Computed values

ZrVSi (P4/nmm) by r2SCAN meta-GGA → mean phonon frequency (Zr) 183 cm-1, mean phonon frequency (V) 244 cm-1, mean phonon frequency (Si) 334 cm-1
AgCuAs2O6 (C2/c) by r2SCAN meta-GGA → highest phonon frequency 926 cm-1, highest longitudinal phonon frequency at gamma 913 cm-1, mean phonon frequency 338 cm-1, Debye temperature of the mean phonon frequency 648 K, widest phonon gap 141 cm-1, zero point energy 62.8 meV/atom
Na6WO6 (R-3), 600 K by r2SCAN meta-GGA → frequency below which heat is carried (50%) 65 cm-1, frequency below which heat is carried (90%) 237 cm-1
Mg2GaSbN4 (Pmn21) by r2SCAN meta-GGA → elastic constant (C11) 279 GPa, elastic constant (C12) 90.9 GPa, elastic constant (C13) 73.6 GPa, elastic constant (C22) 256 GPa, elastic constant (C23) 89.8 GPa, elastic constant (C33) 250 GPa
Lu3TaO7 (P-1), p-type transport by HSE06 + SOC → Seebeck coefficient at 600 K (doping 1e+18 per cm³) 744 μV/K, Seebeck coefficient at 600 K (doping 1e+19 per cm³) 546 μV/K, Seebeck coefficient at 600 K (doping 1e+20 per cm³) 349 μV/K, Seebeck coefficient at 600 K (doping 1e+21 per cm³) 162 μV/K
CaC2-III (C2/m) by r2SCAN meta-GGA → electronic permittivity 3.67, ionic permittivity 5.08, refractive index 1.92, birefringence 0.141, reflectance below the gap 0.099, electronic polarisability 5.45 Å³ per formula unit; vs measured: CaC2 (orthorhombic): size of the birefringence = 0.05; CaC2 (tetragonal, I4/mmm): refractive index = 1.75 (at 589 nm, 298 K)
GaP3O9 (Cc) by r2SCAN meta-GGA → elastic constant (C46) -0.2 GPa
GaAlP2S8 (P222) by r2SCAN and r2SCAN+rVV10 → highest polar longitudinal frequency 597 cm-1
Sr2Ca2P2O (I4/mmm), electron carriers by r2SCAN + SOC → Seebeck coefficient at 900 K (doping 1e+18 per cm³) -512 μV/K, Seebeck coefficient at 900 K (doping 1e+19 per cm³) -316 μV/K, Seebeck coefficient at 900 K (doping 1e+20 per cm³) -141 μV/K
PdP2 (C2/c) by r2SCAN + SOC (remark: The undoped crystal's own electrons and holes change the coefficient by 10 μV/K or more up to 10¹⁸ per cm³ at 600 K and up to 10¹⁹ at 900 K, and the second set's often at heavier doping and lower temperature too. Those values, of which some even have their sign reversed, hang on the gap, and on giving electrons and holes the same relaxation time. r2SCAN usually makes a gap too narrow. HSE06 gives these bands a gap of 0.99 eV) → undoped Seebeck coefficient (third, 300 K) 536 μV/K, undoped Seebeck coefficient (third, 600 K) 139 μV/K, undoped Seebeck coefficient (third, 900 K) 17 μV/K
beta-quartz SiO2, p-type transport by HSE06 + SOC → Seebeck coefficient at 900 K (doping 1e+18 per cm³) 874 μV/K, Seebeck coefficient at 900 K (doping 1e+19 per cm³) 676 μV/K, Seebeck coefficient at 900 K (doping 1e+20 per cm³) 478 μV/K, Seebeck coefficient at 900 K (doping 1e+21 per cm³) 279 μV/K
Ti3TeO8 (P1) by HSE06 hybrid DFT → electronic permittivity 3.32, refractive index 1.82, birefringence 0.206, reflectance below the gap 0.085, electronic polarisability 22.7 Å³ per formula unit
MgGe2O5 (C2/c), holes by HSE06 + SOC → Seebeck coefficient at 300 K (doping 1e+18 per cm³) 698 μV/K, Seebeck coefficient at 300 K (doping 1e+19 per cm³) 500 μV/K, Seebeck coefficient at 300 K (doping 1e+20 per cm³) 305 μV/K, Seebeck coefficient at 300 K (doping 1e+21 per cm³) 136 μV/K
4H-SnSe2 (P63mc), at 600 K by r2SCAN+rVV10 → median free path (heat carriers) 16 nm, median speed (heat carriers) 2.2 km/s, median lifetime (heat carriers) 5.0 ps
Sr2ScAlSe5 (Cmc21), holes by r2SCAN + SOC → Seebeck coefficient at 900 K (doping 1e+18 per cm³) 675 μV/K, Seebeck coefficient at 900 K (doping 1e+19 per cm³) 477 μV/K, Seebeck coefficient at 900 K (doping 1e+20 per cm³) 284 μV/K, Seebeck coefficient at 900 K (doping 1e+21 per cm³) 121 μV/K
YNbO4 (P2/c) by HSE06 hybrid DFT → electronic permittivity 4.30, refractive index 2.07, birefringence 0.077, reflectance below the gap 0.122, electronic polarisability 9.17 Å³ per formula unit
ZnFeSi2O6 (C2/c) by r2SCAN+U and HSE06 → highest polar longitudinal frequency 1132 cm-1
CaIrTeO6 (P-31c) by r2SCAN meta-GGA → rms displacement along one axis at 0 K (Ca) 0.048 Å, rms displacement along one axis at 0 K (Ir) 0.027 Å, rms displacement along one axis at 0 K (Te) 0.029 Å, rms displacement along one axis at 0 K (O) 0.055 Å
HfGe (Fm-3m) by PBEsol + SOC → superconducting temperature at other mu star (0.10) 0.00 K, superconducting temperature at other mu star (0.16) 0.00 K
BaSrGeO4 (P2_12_12_1), 300 K by r2SCAN meta-GGA → median free path (heat carriers) 9.5 nm, median speed (heat carriers) 2.3 km/s, median lifetime (heat carriers) 3.3 ps
ordered Sr0.5Ca0.5As (P-62m) by r2SCAN and r2SCAN+rVV10 → highest polar longitudinal frequency 237 cm-1
GaMoO3 (C2/c) by r2SCAN+U → highest phonon frequency 816 cm-1, highest longitudinal phonon frequency at gamma 803 cm-1, mean phonon frequency 374 cm-1, Debye temperature of the mean phonon frequency 717 K, widest phonon gap 31 cm-1, zero point energy 69.5 meV/atom
Zn2(AsO4)(OH) (P-1) by r2SCAN meta-GGA (remark: without LO-TO splitting) → highest zone-center phonon 3601 cm⁻¹; vs measured: Zn2(AsO4)(OH) (Pnnm): highest zone-centre phonon = 3540 cm⁻¹ (powder, FTIR transmission)
Al2SiO (I-42d), p-type transport by r2SCAN + SOC (remark: The undoped crystal's own electrons and holes change the coefficient by 10 μV/K or more up to 10²⁰ per cm³ at 300 K, up to 10²¹ at 600 K and up to 10²¹ at 900 K, and the second set's often at heavier doping and lower temperature too. Those values hang on the overlap, and on giving electrons and holes the same relaxation time. r2SCAN can close a real gap. HSE06 gives these bands no gap) → Seebeck coefficient at 900 K (doping 1e+18 per cm³) 27 μV/K, Seebeck coefficient at 900 K (doping 1e+19 per cm³) 29 μV/K, Seebeck coefficient at 900 K (doping 1e+20 per cm³) 38 μV/K, Seebeck coefficient at 900 K (doping 1e+21 per cm³) 65 μV/K
DyCo2B2 (I4/mmm) by r2SCAN meta-GGA (remark: without LO-TO splitting) → highest zone-center phonon 608 cm⁻¹
BaAu2(SO4)4 (C2/m), p-type transport by r2SCAN + SOC (remark: The holes are so heavy that they may hop rather than move in bands, which the calculation assumes) → Seebeck coefficient at 600 K (doping 1e+18 per cm³) 793 μV/K, Seebeck coefficient at 600 K (doping 1e+19 per cm³) 594 μV/K, Seebeck coefficient at 600 K (doping 1e+20 per cm³) 395 μV/K, Seebeck coefficient at 600 K (doping 1e+21 per cm³) 190 μV/K
ScIr2In (P4/mmm) by PBEsol + SOC → electron phonon coupling lambda 0.10, three lowest branches share of lambda 52 %, superconducting temperature 0.00 K, superconducting temperature anisotropic 0.00 K, Sommerfeld coefficient with phonon enhancement 1.9 mJ/(K² mol of formula units), states of both spins at Fermi level 0.19 per eV per atom
CdBeS2 (Pna2_1) by r2SCAN meta-GGA → highest polar longitudinal frequency 589 cm-1
Al(OH)2I·2H2O (C2/c) by r2SCAN+rVV10 → highest phonon frequency 3748 cm-1, highest longitudinal phonon frequency at gamma 3748 cm-1, mean phonon frequency 1004 cm-1, Debye temperature of the mean phonon frequency 1925 K, widest phonon gap 1746 cm-1, zero point energy 186.6 meV/atom
BaMnFeF7 (C2/c) by r2SCAN+U (remark: without LO-TO splitting) → highest zone-center phonon 544 cm⁻¹
La4N2Te2S (C2/m) by r2SCAN and r2SCAN+rVV10 → electronic permittivity 7.64, ionic permittivity 12.5, refractive index 2.76, birefringence 0.128, reflectance below the gap 0.220, electronic polarisability 39.1 Å³ per formula unit
Ba2ZnAsN (P2_1/m), 600 K by r2SCAN+rVV10 → lattice thermal conductivity (a) 1.1 W/(m K), lattice thermal conductivity (b) 1.7 W/(m K), lattice thermal conductivity (c) 0.98 W/(m K)